Computed values

Nb4VN5 (Amm2, #38)
functional: vdW-DF-cx
calculated band gap: 0.0 eV

GaMoO4F (P4/nmm), at 8 GPa
functional: evGW@r²SCAN
calculated band gap: 6.4 eV

ZrSi2C3 (Imm2), -3.6% biaxial strain in the (100) plane, other dimensions held
functional: HSE06
calculated band gap: 0.9 eV

Al5P2As3 (R3m)
functional: HSE06
calculated band gap: 2.1 eV

MgCdTe2 (Amm2)
functional: HSE06
calculated band gap: 2.2 eV

CoPtH6 (R-3, #148)
functional: r²SCAN+SOC
calculated band gap: 0.0 eV

TiPt (Cmcm, #63)
functional: HISS
calculated band gap: 0.0 eV

YScIn (P4/nmm, #129)
functional: HISS
calculated band gap: 0.0 eV

Ti6SeO5 (P-62m, #189), under biaxial strain of -1% in the (10-10) plane
functional: HSE06
calculated band gap: 0.0 eV

CuPS3 (P4_2/mnm, #136)
functional: r2SCAN
calculated band gap: 1.4 eV
experiment: band gap 2.2 eV (298 K, UV-vis diffuse reflectance)

γ-TeO2, uniaxially strained by -3.6% along [100]
functional: PBEsol
calculated band gap: 2.9 eV
experiment: unstrained TeO2 (amorphous): optical gap 3.79 eV (UV optical absorption)

BaZnAsH (P3m1, #156), in the unit cell of BaZnPH
functional: DSH
calculated band gap: 2.1 eV

SrCdAsI (R-3m, #166), under biaxial strain of +1% in the (0001) plane
functional: CAM-B3LYP
remark: doubtful: the k-mesh, or the interpolation on it, may be too coarse
calculated band gap: 4.3 eV

HfZrMoGa (P4mm, #99)
functional: LDA
calculated band gap: 0.0 eV

ordered SnSi1.5Ge0.5C2 (R3m, #160)
functional: LDA
calculated band gap: 0.0 eV

Lu2IrNi3 (R-3m, #166)
functional: HSE06
calculated band gap: 0.0 eV